DFT results

DFT (PBEsol) run on tetragonal Hf4MnCu [P4/mmm, no. 123], -0.5% uniaxial deformation along [100] finished: lattice constant c = 10.70 Å, density = 13.04 g/cm³, mean distance to the nearest neighbour = 2.758 Å, shortest distance from Cu to its first shell of neighbours = 2.811 Å, longest distance from Cu to its first shell of neighbours = 3.157 Å, mean transverse strain = 0.161 %
DFT (PBEsol) run on tetragonal AuSn [P4/mmm, no. 123] finished: lattice constant a = 3.444 Å, lattice constant c = 3.568 Å, density = 12.39 g/cm³, mean distance to the nearest neighbour = 3.019 Å, shortest distance from Au to another atom = 3.019 Å; vs experiment: AuSn (P63/mmc): density = 11.833 g/cm³ (287.8 K, specific gravity of alloy at this composition)
DFT (PBEsol) run on SrCu2Si2 [I4/mmm], at 16 GPa finished: volume = 14.9 Å³/atom
HSE06 hybrid DFT run on orthorhombic BaSr2Hg4 [Immm, no. 71], biaxial ε∥ = -1.5%, (001) plane finished: calculated band gap = 0.00 eV
r2SCAN+rVV10 run on trigonal Nb2MoSe4Te2 [P3m1, no. 156] finished: volume = 24.2 Å³/atom
r2SCAN meta-GGA run on tetragonal ordered Sn0.0625Ge0.125Si0.8125 [P-42m, no. 111] finished: elastic Debye temperature = 539.3 K
r2SCAN+rVV10 run on monoclinic WSnS3Se [Pm, no. 6] finished: volume = 22.3 Å³/atom
DFT (PBEsol) run on orthorhombic Mn3Al5 [Cmmm, no. 65], biaxial ε∥ = +0.75%, (001) plane finished: lattice constant a = 7.588 Å, lattice constant b = 7.630 Å, lattice constant c = 3.742 Å, density = 4.595 g/cm³, mean distance to the nearest neighbour = 2.595 Å, shortest distance from Mn to its first shell of neighbours = 2.547 Å
MACE-MPA-0 (machine-learned potential) run on Cd5MgS3Te3 [Cm] finished: shear modulus (Hill average) = 13.98 GPa, Young's modulus (Hill average) = 37.55 GPa, Poisson's ratio (Hill average) = 0.343, longitudinal speed of sound in a polycrystal = 3.493 km/s, transverse speed of sound in a polycrystal = 1.707 km/s, elastic Debye temperature = 182.2 K
SevenNet-0 (machine-learned potential) run on RuIrO4 [Pmn21], -1.2% biaxial strain in the (001) plane finished: energy relative to the unstrained cell = 1.870 meV/atom, mean in-plane stress, positive in tension = -2.224 GPa
r2SCAN meta-GGA run on orthorhombic TiPd martensite finished: lattice constant a = 4.568 Å, lattice constant b = 2.782 Å, lattice constant c = 4.872 Å, density = 8.275 g/cm³, mean distance to the nearest neighbour = 2.727 Å; vs experiment: a = 4.55 Å (powder, X-ray diffraction, on the paper's own axes)
r2SCAN meta-GGA run on orthorhombic AlIn2Sb3 [Imm2, no. 44], -1% uniaxial deformation along [100] finished: density of states within about 0.4 eV of the Fermi level = 0.322 states/eV per atom, energy relative to the unstrained cell = 1.139 meV/atom, uniaxial stress, positive in tension = -1.381 GPa
EAM (force field) run on cubic TiPdPb [F-43m, no. 216] finished: shear modulus (Hill average) = 9.62 GPa, Young's modulus (Hill average) = 27.89 GPa, elastic constant C11 = 114.2 GPa, elastic constant C12 = 80.60 GPa, elastic constant C44 = 6.51 GPa, Poisson's ratio (Hill average) = 0.449
PET-OMat-S (machine-learned potential) run on tetragonal Li3CdSc8Ni4 [I4/mmm, no. 139] finished: formation energy = -0.26 eV/atom
r2SCAN+D3(BJ)-ATM run on monoclinic benzene (C6H6) [P21/c] (remark: doubtful) finished: hole mass (harmonic mean over directions) = 2.558 m_e
HSE06 hybrid DFT run on trigonal TlSnSbBr6 [P312, no. 149] finished: calculated smallest direct gap = 2.799 eV